Computed values

WC gives tetragonal lithium sodium oxide LiNaO in P4/nmm a V/N of 10.3 Å3/atom. GGA-PBE predicts that willemite-II silicon nitride ((111) plane strained biaxially by +1%) has a V/N of 9.9 Å3/atom. In the lab, unstrained Si3N4 (P63/m) shows a volume of 10.39 Å³/atom (200 K, diffraction). PBE+D3(BJ) predicts that rhombohedral ordered GaTe₀.₅Se₀.₅ in R3m has a V/N of 27.1 Å3/atom. GGA-PBE predicts that monoclinic ordered IrGe₀.₅Si₀.₅ in P2₁/m has a V/N of 15.3 Å3/atom.